Calculated properties

When trigonal Hf4WS4Se6 (P3m1) is calculated with r2SCAN+rVV10, the volume per atom is 23.1 Å³ per atom. When rhombohedral LuCr2AlO6 (lutetium chromium aluminum oxide) (R3) is calculated with HSEsol (remark: without LO-TO splitting), the top zone-centre optical mode is 722 cm^-1. We ran SevenNet-l3i5 (machine-learned potential) on orthorhombic La-Bi compound LaBi2 (Pnma) and found that its K0 is 51 GPa. We ran SevenNet-l3i5 (machine-learned potential) on orthorhombic Cd2GeO4 (Pbam) and found that its GH is 49.24 GPa, its Hill-averaged Young's modulus is 133.3 GPa, its polycrystalline Poisson's ratio ν (Hill average) is 0.354, its longitudinal wave velocity of the polycrystalline aggregate is 5.538 km s⁻¹, its speed of sound (shear waves, polycrystal) is 2.635 km s⁻¹ and its Debye temperature derived from elastic moduli is 384.5 K. When tetragonal BaCa2ScO4F (I4/mcm) is calculated with SevenNet-0 (machine-learned potential), the single-crystal elastic constant C44 is 38.79 GPa, the polycrystalline Poisson's ratio ν (Hill average) is 0.272, the longitudinal wave velocity of the polycrystalline aggregate is 5.751 km s⁻¹, the speed of sound (shear waves, polycrystal) is 3.221 km s⁻¹ and the Debye temperature derived from elastic moduli is 432.5 K. When hexagonal Y-Pd-Al compound YPd2Al3 (P6/mmm) is calculated with PBEsol, the E_f is -0.87 eV atom⁻¹. When monoclinic Y3CoC4 (yttrium cobalt carbide) (C2/m) is calculated with PBEsol, the Debye temperature derived from elastic moduli is 349.7 K. We ran PBEsol on trigonal Sn-Pb compound Sn4Pb (P-3m1) and found that its lowest Γ-point phonon frequency excluding acoustic modes (imaginary reported as negative) is 18.16 cm^-1. We ran SCAN on hexagonal Ti2SnP (titanium tin phosphide) (P6_3/mmc) and found that its E_f is -0.87 eV atom⁻¹. When Hf2B3C (Imm2) is calculated with PET-OMat-S (machine-learned potential), the volume per atom is 9.6 Å³ per atom. In the lab, VRh (P4/mmm) shows a volume of 13.58 Å³/atom (diffraction). When tetragonal V-Rh compound VRh (P4/mmm) is calculated with MACE-MPA-0 (machine-learned potential), the volume per atom is 13.7 Å³ per atom. When tetragonal Mn-Fe-Pt-Ni compound MnFePtNi (P4mm) is calculated with LDA (remark: not the ground state), the D(E) averaged from about 0.2 eV below to about 0.2 eV above EF is 1.409 states/eV per atom, the Fermi velocity averaged over the Fermi surface is 2.005 10⁵ m/s, the spin polarisation of the electronic states near the Fermi level is -72.27 % and the largest on-site spin moment is 3.501 Bohr magnetons. We ran SevenNet-0 (machine-learned potential) on orthorhombic Zr2Nb4FeAs2 (zirconium niobium iron arsenide) (Amm2) and found that its E_f is -0.42 eV atom⁻¹. When trigonal BaCuO6I (P-31m) is calculated with SevenNet-l3i5 (machine-learned potential), the speed of sound (shear waves, polycrystal) is 1.828 km s⁻¹ and the Debye temperature derived from elastic moduli is 243.9 K. We ran r2SCAN on CoAg (P3m1) and found that its net magnetization is 0.94 μB per atom. When tetragonal U2BiN2 (uranium bismuth nitride) (I4/mmm) is calculated with r2SCAN, the D(E) averaged from about 0.2 eV below to about 0.2 eV above EF is 1.003 states/eV per atom, the spin polarisation of the electronic states near the Fermi level is 78.55 % and the largest on-site spin moment is 1.388 Bohr magnetons.